DFT results

With SG4, we obtain for SbNbO4 (Cmc21) (-0.8% biaxial strain in the (001) plane) a calculated electronic band gap of 2.10 eV. Experimentally, unstrained SbNbO4 (Pna21) has a band gap of 3.1 eV (powder, diffuse reflectance).
With rVV10, we obtain for NaTaOCl4 (C2) (-2.4% biaxial strain in the (100) plane, other dimensions held) a calculated electronic band gap of 2.64 eV.
With DFT (PBEsol), we obtain for CdHgPb2STe3 (Pm) a calculated electronic band gap of 0.44 eV.
Calculations on K2AuCoO4 (Pm) with r²SCAN+rVV10 yield a calculated electronic band gap of 1.56 eV.
With GW (G₀W₀@HSE06), we obtain for CsI6Tl2Y (R3) a calculated electronic band gap of 4.98 eV.
Calculations on BaCdCl2O2Pb (Cm) with DD-r²SCANH yield a calculated electronic band gap of 4.95 eV.
Calculations on Cd4MgTe5 (I-4m2) (-3% biaxial strain in (001), no Poisson relaxation) with optB88-vdW yield a calculated electronic band gap of 0.99 eV.
Calculations on rhombohedral Al4C3 with RS-DDH yield a calculated electronic band gap of 2.17 eV. Measurements on it find a band gap of 3.0 eV (approximate value).